DFT results

| Crystal | Space group | System | Method | Remark | Result | expt. |
|---|---|---|---|---|---|---|
| (112̄0) rhombohedral KNCO surface | #160 | 10.4 Å film | HSE06 | - | E_surf 0.17 J m-2 | - |
| monoclinic VNi₂Te₃ | #11 | atomically thin sheet, 2 layers | rVV10 | - | vacuum work function 4.70 eV | - |
| tetragonal Ga₂Al₅Sb₇ | #119 | - | HSE06 | - | calculated widest gap in the density of states around E_F 1.403 eV; calculated gap between the highest occupied and lowest unoccupied levels 1.403 eV | - |
| (101̄0) rhombohedral Sc₄Zn₃Si surface | #166 | 5.4 Å film | r²SCAN | - | E_surf 1.48 J m-2 | - |
| rhombohedral Co₂CuAl₂ | #166 | Pt-for-Co substitution, 1 in 14 | r²SCAN | - | substitutional energy -1.24 eV | - |
| MgSnP | - | thin (101̄1)-oriented layer, about 8 Å thick (on the ordered crystal's own axes), with Pb for the outermost Sn | r²SCAN | - | DOS near E_F (about ±0.2 eV) 0.474 states/eV per atom | - |
| monoclinic Sb₂AsS₂ | #12 | Zn-for-S substitution (3-fold site), 25% Zn | HISS+SOC | - | calculated widest gap in the density of states around E_F 0.621 eV; calculated gap between the highest occupied and lowest unoccupied levels 0.621 eV | - |
| cubic Ag₇Cu | #225 | - | PBEsol | - | unit-cell parameter a 8.014 Å | - |
| monoclinic Mg₂La₃In₄ | #12 | neutral Mg on the In site (3-fold site), 36-atom cell | r²SCAN | - | DOS near E_F (about ±0.4 eV) 0.605 states/eV per atom | - |
| cubic Ta₃Al₂C | #213 | In-for-Al substitution, 1 in 8 | N12 | - | substitutional energy 1.23 eV | - |
| orthorhombic Ni₆Cu₅Al | #71 | - | OFR2 | - | DOS near E_F (about ±0.4 eV) 1.091 states/eV per atom | - |
| La3Mn2N5 | Immm | (100) surface, 3.6 Å film | BEEF-vdW | not the ground state; doubtful: it includes the strain energy of another functional's geometry | E_surf 0.90 J m-2 | - |
| (110) tetragonal Ca₅Au₄Ge surface | #123 | 10.0 Å film | HSE06 | - | vacuum work function 2.93 eV | - |
| (110) tetragonal Nb₅Mo₄Co surface | #123 | 6.8 Å film | r²SCAN | - | DOS near E_F (about ±0.2 eV) 0.985 states/eV per atom; spin polarization near the Fermi level -4.26 %; maximum spin magnetic moment on a single atom 1.740 Bohr magnetons | - |
| Pb3Hf2TiO9 | P3m1 | neutral Ti-on-Pb antisite (site 1 of 3), 30-atom cell | PBEsol | - | net spin magnetic moment per cell 2.001 Bohr magnetons; maximum spin magnetic moment on a single atom 1.233 Bohr magnetons | - |
| monoclinic Na₂Lu₂SO₃ | #5 | - | optB88-vdW | doubtful: it includes the strain energy of another functional's geometry | enthalpy of mixing ΔH_mix from the I41/amd end members NaLuO₂ and NaLuS₂ 166.1 meV atom⁻¹ | - |
| CaNb3O8 | P1 | Zr substituting for Nb (site 3 of 3), 1 in 9 | HSE06 | - | substitutional energy -3.36 eV | - |
| AgAlS2 | P3m1 | - | PET-OMAD-S (machine-learned potential) | - | G_H 25.77 GPa; VRH Young's modulus 70.24 GPa; second-order elastic constant C11 123.0 GPa; second-order elastic constant C12 57.26 GPa; second-order elastic constant C13 58.35 GPa; second-order elastic constant C33 188.8 GPa | - |
| tetragonal TiTa₂Nb₅ | #139 | neutral Ti on the Nb site (next to 8 Nb), 32-atom cell, from the pure elements | PET-MAD-S 1.6 (machine-learned potential) | - | E_f 0.22 eV | - |
| Y4SiSe3 | I4/mmm | (100) surface, 8.6 Å film | r²SCAN+SOC | doubtful: it includes the strain energy of another functional's geometry | E_surf 0.65 J m-2 | - |
| trigonal Sc₃CoAl₃Sn₂ | #157 | neutral Al vacancy defect, 27-atom cell | PBEsol | - | DOS near E_F (about ±0.4 eV) 0.447 states/eV per atom | - |
| orthorhombic BaAg₂Sn₂ | #69 | - | PBEsol | - | volume 26.0 Å3/atom | BaAg2Sn2 (I4/mmm): volume 26.26 Å³/atom (diffraction) |
| AuCoF₆ | - | atomically thin sheet | r²SCAN | - | unit-cell parameter a 4.888 Å; unit-cell parameter b 5.377 Å; thickness t measured between outermost atomic centres 3.115 Å | - |
| B-Nb₂O₅ | #15 | Y-for-Nb substitution, 8.33% Y | r²SCAN | - | unit-cell parameter a 12.87 Å; unit-cell parameter b 4.941 Å; length of lattice vector c 5.655 Å; mean dopant-site bond length (CN = 6) 2.246 Å; volume change per atom 2.796 % | - |